[PBEsol] tetragonal Ti₄ZnRh intermetallic (No. 129), -0.75% uniaxial strain along [110]: near-Fermi-level density of states (DOS, window half-width ≈ 0.4 eV) = 0.730 states/eV per atom, strain energy = 0.515 meV atom⁻¹, uniaxial normal stress (compression negative) = -1.125 GPa
[rVV10] Mn2GeCl6 (C2/m) (remark: without LO-TO splitting): highest optical phonon frequency at Γ = 239 cm^-1
[SevenNet-l3i5 (machine-learned potential)] cubic IrPd₃ intermetallic (No. 221): cell volume per atom = 15.2 A^3/atom
[PBEsol] monoclinic tin phosphide (Sn₄P₅) (No. 12): elastic-constant Debye temperature TD = 250.2 K
[r2SCAN] MnFeCo6 (Pmmm) (remark: doubtful): total-energy difference E − E(ordered Cmmm) = 0.782 meV atom⁻¹
[r2SCAN+D3(BJ)] Hf2STe3 (C2/m), +3% biaxial strain in the (100) plane, other dimensions held: calculated direct gap Eg,dir = 0.403 eV
[r2SCAN] Hg2ZnS2Se (I4mm): near-Fermi-level density of states (DOS, window half-width ≈ 0.2 eV) = 0.290 states/eV per atom
[LAK] tetragonal rubidium titanium tungsten nitride (Rb₂TiWN₄) (No. 82), -1% biaxial strain in the (001) plane: directionally averaged hole effective mass (harmonic mean) = 0.717 m_0
[MS2] ZrIn3 (I4/mmm): cell volume per atom = 21.9 A^3/atom
[SevenNet-l3i5 (machine-learned potential)] hexagonal SnTe₂ (tin ditelluride) (No. 186) (remark: doubtful: it includes the strain energy of another functional's geometry): ΔHf = -0.08 eV atom⁻¹
[r2SCAN+D3(BJ)] cubic SeO₂ (selenium dioxide) (No. 225): cell volume per atom = 10.6 A^3/atom; vs measured: SeO2 (P42/mbc): volume = 14.65 Å³/atom (173 K, diffraction)
[r2SCAN] rhombohedral hafnium zirconium sulfide (Hf₅ZrS₃) (No. 146): incompressibility = 137 GPa